Calculated properties

PBEsol predicts that MgO in P42/mnm, No. 136 (remark: without LO-TO splitting) has a top zone-centre optical mode of 608 cm-1. Experiment gives MgO (rocksalt, Fm-3m) a highest zone-centre phonon of 401 cm⁻¹ (powder, IR absorption). MACE-MPA-0 (machine-learned potential) gives ScTaO4 in Cmmm, No. 65 (remark: without LO-TO splitting) a top zone-centre optical mode of 774 cm-1. PBE predicts that HgZn3SeSTe2 in Cm, No. 8 (remark: without LO-TO splitting) has a top zone-centre optical mode of 249 cm-1. PBE+D3(BJ) gives MoSSe in P-6m2, No. 187 (-2.4% biaxial strain in the (0001) plane, other dimensions held) (remark: without LO-TO splitting) a top zone-centre optical mode of 467 cm-1. Measurements on MoSSe (P3m1) find a highest zone-centre phonon of 442 cm⁻¹ (film, 1 layer, 10 K, Raman).